LAK predicts that chalcopyrite zinc germanium phosphide (space group No. 122) has a volume of 20.7 Å³ per atom. When ZnGeP2 (I-42d) is measured, the volume is 20.05 Å³/atom (diffraction).
PBE0 gives manganese aluminate spinel a volume of 9.8 Å³ per atom.
B3LYP predicts that rubidium terbium selenide (RbTbSe₂) (space group No. 166) has a volume of 32.3 Å³ per atom. When it is measured, the volume is 30.37 Å³/atom (153 K, diffraction).
SCAN predicts that Ba2TiO4 (space group P21/c) has a volume of 17.7 Å³ per atom. When it is measured, the volume is 17.65 Å³/atom (diffraction).
HSE06 gives M'-yttrium tantalate a volume of 12.2 Å³ per atom. Experimentally, it has a volume of 12.22 Å³/atom (diffraction).
PET-MAD (a learned potential that was trained on r²SCAN), at its own relaxed structure and not DFT's gives orthorhombic ruthenium sesquisilicide a volume of 13.8 Å³ per atom. Experiment gives it a volume of 13.45 Å³/atom (diffraction).
AM05 predicts that Ba₃Dy₂P₄S₁₆ (space group No. 60) has a volume of 24.9 Å³ per atom. In experiments on it, the volume is 24.72 Å³/atom (293 K, diffraction).
vdW-DF3-opt2 gives spinel cadmium indium sulfide a volume of 23.3 Å³ per atom. When CdIn2S4 (Fd-3m) is measured, the volume is 22.48 Å³/atom (diffraction).
BEEF-vdW predicts that cubic perovskite strontium germanate has a volume of 11.5 Å³ per atom. Experiment gives SrGeO3 (C2/c) a volume of 15.91 Å³/atom (293 K, diffraction).
r²SCAN predicts that rutile magnesium fluoride has a volume of 10.8 Å³ per atom. As measured, it has a volume of 10.87 Å³/atom (diffraction).
vdW-DF-cx predicts that CrSb2 (space group Pnnm) has a volume of 22.2 Å³ per atom. As measured, it has a volume of 22.59 Å³/atom (diffraction).
r²SCAN0 gives half-Heusler MnPtSn (space group No. 216) a volume of 20.2 Å³ per atom. As measured, MnPtSn (F-43m) has a volume of 20.47 Å³/atom (diffraction).
r²SCAN+D4 predicts that Rb3Ti3O(PO4)3(P2O7) (space group Pca21) has a volume of 13.8 Å³ per atom.
BEEF-vdW gives Dy4GaSbS9 (space group Aea2) a volume of 22.5 Å³ per atom. Experimentally, it has a volume of 21.73 Å³/atom (293 K, diffraction).
rev-vdW-DF2 predicts that xenotime ytterbium phosphate has a volume of 11.8 Å³ per atom. Experiment gives it a volume of 11.52 Å³/atom (diffraction).
HSEsol gives lanthanum lutetium selenide (La₃LuSe₆) (space group No. 58) a volume of 26.4 Å³ per atom. When it is measured, the volume is 26.68 Å³/atom (193 K, diffraction).
PBEsol gives LiV3O8 (space group P21/m) a volume of 11.2 Å³ per atom. As measured, it has a volume of 11.48 Å³/atom (diffraction).
HSE06 predicts that orthorhombic BaBr2 (space group Pnma) has a volume of 34.9 Å³ per atom. In experiments on it, the volume is 33.90 Å³/atom (diffraction).
revPBE+D3 predicts that the Er-Pd-Bi compound ErPdBi (space group No. 216) has a volume of 23.7 Å³ per atom.
optB86b-vdW predicts that the Ru-In compound RuIn₃ (space group No. 136) has a volume of 22.5 Å³ per atom.
vdW-DF3-opt2 gives rubidium copper titanium sulfide (Rb₂Cu₂TiS₄) (space group No. 132) a volume of 22.5 Å³ per atom. Experimentally, Rb2Cu2TiS4 (P42/mcm) has a volume of 22.95 Å³/atom (153 K, diffraction).
rVV10 gives thorium sesquisulfide (space group No. 62) a volume of 24.1 Å³ per atom. As measured, it has a volume of 23.61 Å³/atom (diffraction).
revPBE predicts that the Tm-Au compound TmAu₂ (space group No. 139) has a volume of 21.0 Å³ per atom. In the lab, it shows a volume of 19.69 Å³/atom (diffraction).
rev-vdW-DF2 predicts that Fe2P-type Pt₂Ge has a volume of 15.6 Å³ per atom.